PdNiSi2 [P21/m] / PBEsol (remark: doubtful: it includes the strain energy of another functional's geometry) / formation energy per atom: -0.55 eV atom⁻¹
K2Al2ZrO6 [R-3m, #166] / PBEsol (remark: doubtful: it includes the strain energy of another functional's geometry) / formation energy per atom: -2.59 eV atom⁻¹
Sn2GeSSe5 [Cm, #8] / PET-OMat-S+D3(BJ) (machine-learned potential) / formation energy per atom: -0.32 eV atom⁻¹
Cd2Zn3S4Se [R3m, #160] / LDA (remark: doubtful: it includes the strain energy of another functional's geometry) / formation energy per atom: -0.75 eV atom⁻¹
AuAgIn [R3m, #160] / MACE-MPA-0 (machine-learned potential) / formation energy per atom: -0.03 eV atom⁻¹
W2NbC3 [Cm, #8] / PBEsol / formation energy per atom: -0.22 eV atom⁻¹
orthorhombic germanium(II) sulfide [Pnma, #62], free-standing 2D crystal, 1 layer / PET-OMat-S (machine-learned potential) (remark: doubtful: it includes the strain energy of another functional's geometry) / formation energy per atom: -0.24 eV atom⁻¹
Y4P2Se3 [P-6m2] / LDA / formation energy per atom: -1.40 eV atom⁻¹
K4ZnAs2 [R-3m, #166] / PBE / formation energy per atom: -0.46 eV atom⁻¹
LaCu2In [Fm-3m, #225] / PBE+D4 (remark: doubtful: it includes the strain energy of another functional's geometry) / formation energy per atom: -0.25 eV atom⁻¹
NaLiTaNbO6 [R3, #146] / PBE / formation energy per atom: -2.61 eV atom⁻¹
Ga5N2PAs2 [Cm, #8] / PW91 (remark: doubtful: it includes the strain energy of another functional's geometry) / formation energy per atom: -0.21 eV atom⁻¹
TiTaAgAl3 [Amm2, #38] / PBE / formation energy per atom: -0.20 eV atom⁻¹
alpha-strontium disilicide / PET-OMAD-S+D3(BJ) (machine-learned potential) / formation energy per atom: -0.49 eV atom⁻¹; vs expt.: SrSi2 (I41/amd): formation enthalpy -120.9 kJ/mol (298 K, Knudsen effusion mass spectrometry and weight loss)
TaNbTe8 [P422, #89] / PBE+SOC (remark: doubtful: it includes the strain energy of another functional's geometry) / formation energy per atom: -0.27 eV atom⁻¹
Ni3Ir [Pm-3m, #221] / SevenNet-l3i5 (machine-learned potential) / formation energy per atom: 0.05 eV atom⁻¹
B2 ScCd [Pm-3m, #221] / PET-MAD-S 1.6 (machine-learned potential) / formation energy per atom: -0.33 eV atom⁻¹
orthorhombic platinum monosilicide [Pnma, #62] / PBEsol / formation energy per atom: -0.74 eV atom⁻¹; vs expt.: formation enthalpy -0.62 eV/atom (298.15 K)
Sn3SiGeC3 [P3m1] / SCAN (remark: doubtful: it includes the strain energy of another functional's geometry) / formation energy per atom: 0.49 eV atom⁻¹
alpha-trisilicon tetranitride / AM05 (remark: doubtful: it includes the strain energy of another functional's geometry) / formation energy per atom: -1.26 eV atom⁻¹; vs expt.: formation enthalpy -828.7 kJ/mol, or -1.227 eV/atom (powder, 298.15 K, fluorine combustion calorimetry)
Hf2TaC3 [Immm, #71] / PBEsol (remark: doubtful: it includes the strain energy of another functional's geometry) / formation energy per atom: -0.92 eV atom⁻¹
Ga5AsSb4 [I-4m2, #119] / PET-MAD-S 1.6 (machine-learned potential) / formation energy per atom: -0.26 eV atom⁻¹
L10 NiFe [P4/mmm, #123] / PW91 (remark: doubtful: it includes the strain energy of another functional's geometry) / formation energy per atom: -0.07 eV atom⁻¹
WVS4 [C2/m, #12] / PET-MAD-S 1.6 (machine-learned potential) (remark: doubtful: it includes the strain energy of another functional's geometry) / formation energy per atom: -0.98 eV atom⁻¹